Computed values

PET-MAD-S 1.6+D3(BJ) (machine-learned potential) run on In2AlPAs2 in Cm finished: volume = 25.2 Å³ per atom
GFN1-xTB (tight binding) run on SiGe3 in P-4m2 finished: shear modulus (Hill average) = 36.81 GPa, Young's modulus (Hill average) = 94.53 GPa, energy of mixing from Si and Ge in the Fd-3m structure = -35.36 meV/atom, Poisson's ratio (Hill average) = 0.284, longitudinal speed of sound in a polycrystal = 5.322 km/s, transverse speed of sound in a polycrystal = 2.924 km/s
r2SCAN run on beta-cristobalite SiO₂ in I4̄2d, no. 122, (110) slab, 10.6 Å thick film finished: calculated smallest direct gap = 4.404 eV [expt.: bulk SiO2 (P42/mnm): optical gap = 8.75 eV (single crystal, 290 K, optical absorption threshold)]
PBE+D3(BJ) run on VS₂ in R3̄m, no. 166, freestanding sheet, 2 layers thick finished: cleavage energy = 0.59 J/m²
SevenNet-l3i5 (machine-learned potential) run on Na₂CoGaO₄ in C2/m, no. 12 finished: volume = 10.3 Å³ per atom
r2SCAN run on CoCu₂ in I4/mmm, no. 139 finished: density of states within about 0.2 eV of the Fermi level = 0.659 states/eV per atom, mean Fermi velocity = 4.116 10⁵ m/s, spin polarisation near the Fermi level = -59.03 %, largest spin moment on one atom = 1.889 μB
r2SCAN run on Ti₃Ta₂NbC₆ in C2/m, no. 12 finished: density of states within about 0.4 eV of the Fermi level = 0.296 states/eV per atom
r2SCAN run on InSb, (110) slab, 13.8 Å thick film finished: mean distance to the nearest neighbour = 2.827 Å, distance between the film's outermost nuclei = 12.19 Å, shortest distance between two atoms = 2.813 Å
LDA+U run on CuCrS₂ in R3m, no. 160, (112̄0) slab, 3.5 Å thick film finished: net magnetic moment = 0.75 μB per atom
PBE run on TiWO₅ in Pmn2₁, no. 31, (100) slab, 5.7 Å thick film finished: surface energy = 0.57 J/m²
HSEsol run on BiSbS₃ in C2/m, no. 12, freestanding sheet, 1 layer thick finished: electron affinity = 4.77 eV
PBE0 run on PbCl2-type ThS₂ in Pnma, no. 62, (001) slab, 4.3 Å thick film finished: ionization potential = 7.88 eV
PET-OMAD-S (machine-learned potential) run on 1T-PtSe₂ in P3̄m1, no. 164, chlorine substitutional on selenium, substituted fraction x = 1/18 (remark: doubtful: it includes the strain energy of another functional's geometry) finished: substitution energy = 0.41 eV
PBE run on zinc-blende BeS finished: formation energy = -1.07 eV per atom [expt.: formation enthalpy = -56 kcal/mol (zincblende, 298.15 K, solution calorimetry)]
SCAN run on Al5P4As in I-4, (100) surface, 17.4 Å film finished: ionization potential = 5.35 eV
RPBE run on AlN in F-43m, (110) surface, 10.9 Å film finished: calculated band gap = 2.59 eV [expt.: bulk AlN (zinc blende, F-43m): band gap = 5.34 eV (indirect)]